Computed values

1. BNi (P63/mmc): RPBE volume 8.8 Å³/atom; vs lab value: BNi (Cmcm): volume = 8.02 Å³/atom (diffraction)
2. Ni2O2Se (I41md), at p = 4.5 GPa: r2SCAN volume 11.9 Å³/atom
3. CoNbRu (Imma), -1% equibiaxial strain in (100): PBEsol density of states within about 0.2 eV of the Fermi level 1.329 states/eV per atom, energy relative to the unstrained cell 3.964 meV/atom, mean in-plane stress, positive in tension -4.766 GPa
4. CdO8ScV3 (Cmc21): r2SCAN largest spin moment on one atom 1.740 μB